Simulation summary

Within HSEsol, SrTe2 (C2/c) is found to have a calculated bandgap of 0.70 eV.

Within HSE06+D3, a sheet of Te2O3F2 (P-1) (2-layer) is found to have a mean nearest-neighbour (NN) spacing of 1.897 Å, a thickness excluding van der Waals radii of 12.48 Å and an avg. interlayer spacing of 6.540 Å.

Neutral V_S (site 2 of 3) in Pt4S3Te5 (P3m1) (supercell size: 36 atoms, reference: pure elements) was studied in r2SCAN+D3(BJ), where its energy of formation equals 1.68 eV.

Within DFT-HSE06, the (100) surface of HfCo2B2 (I4/mmm) (6.8 Å film) (remark: doubtful: it includes the strain energy of another functional's geometry) is found to have a specific surface energy of 3.53 J/m2.

A sheet of PtSSe (C2/m) (3 layers) was studied in HSE12, where its calculated direct gap Eg,dir equals 1.807 eV.

Within AM05, Sb_Si in Zr5Si3 (P-31m) (1 out of 18) is found to have an electronic DOS in a window of about ±0.4 eV centered on the Fermi energy of 0.552 states/eV per atom.

Within DFT-PBEsol, a (010) film of AuHfN (thickness ≈ 10 Å, indices referred to the ordered cell, Hg substituted for the outermost Au) is found to have a mean nearest-neighbour (NN) spacing of 2.323 Å, a thickness excluding van der Waals radii of 8.691 Å and a substituent–host NN distance in the slab of 2.918 Å.

Neutral V_Ca (next to 12 Ag, 3 Ca and 1 Ga) in GaAg8Ca3 (Cm) (36-atom host supercell) was studied in DFT-r2SCAN, where its average outward breathing displacement of the defect's nearest neighbours equals -0.122 Å and its maximum change in position of a host atom equals 1.286 Å.

Pd13Sn2 (P-1) was studied in HSE03, where its electronic DOS in a window of about ±0.4 eV centered on the Fermi energy equals 0.718 states/eV per atom.

H_O (next to 2 As and 1 Ru) in RuAsO4 (I4_1md) (1 out of 16) was studied in OFR2, where its electronic DOS in a window of about ±0.4 eV centered on the Fermi energy equals 0.389 states/eV per atom.

Within PBEsol+SOC, a (110) film of IrSr2 (≈8-Å-thick layer) is found to have a workfunction of 2.85 eV.

BiAgCs2Cl6 (I4/m) was studied in DFT-PBEsol, where its calculated bandgap equals 1.62 eV. When BiAgCs2Cl6 (cubic double perovskite, Fm-3m) is measured, the band gap is 2.77 eV (powder, optical absorption).

a Zn6AgPd2(10-10) slab (P-62m) (6.4 Å thick film) was studied in vdW-DF-C09, where its electronic DOS in a window of about ±0.2 eV centered on the Fermi energy equals 0.397 states/eV per atom.

Within HISS, a (100) film of SrBa2S3 (around 11 Å thick, {110} surface in the parent cubic setting) is found to have an ionization potential of 4.58 eV.

Within DFT-r2SCAN, a Ga3BN2P2(11-20) slab (P3m1) (5.0 Å thick film) is found to have an ionization potential of 5.57 eV.

In3AuSr3Ge2 (P-62m) was studied in DFT-PBEsol, where its average volume per atom equals 25.3 Å^3/atom.

Within rSCAN, an anticotunnite Li2S(010) slab (9.4 Å thick film) is found to have an ionization potential of 5.33 eV.

Ge_Si (3-fold site) in Yb3Si5 (P31m) (1 out of 15) was studied in PET-OMat-S (machine-learned potential), where its ΔE_sub equals 0.17 eV.

Within MVS, the (110) surface of Zr2AuZn (P4/mmm) (6.6 Å film) is found to have a workfunction of 3.84 eV.

Within DFT (LDA), InCu4Pd (F-43m) is found to have an electronic DOS in a window of about ±0.4 eV centered on the Fermi energy of 0.358 states/eV per atom.

Cd_Au in AuNi4La2Sb3 (P-4m2) (1 out of 4) was studied in r2SCAN+rVV10, where its ΔE_sub equals 0.23 eV.

CrSi2 (Fddd) was studied in PET-OMat-S (machine-learned potential), where its average volume per atom equals 11.9 Å^3/atom. Measurements on CrSi2 (P6422) find a volume of 12.02 Å³/atom (diffraction).

Neutral V_As (site 3 of 3) in Al7P3As3Sb (Imm2) (28-atom host supercell) was studied in r2SCAN+rVV10 (remark: doubtful), where its net μ_spin per cell equals 0.500 μ_B and its maximum spin magnetic moment on a single atom equals 0.042 μ_B.

Within DFT (LDA), Pb_Sn in D019 SnTi3 (1 out of 6) (remark: doubtful: it includes the strain energy of another functional's geometry) is found to have a ΔE_sub of 0.91 eV.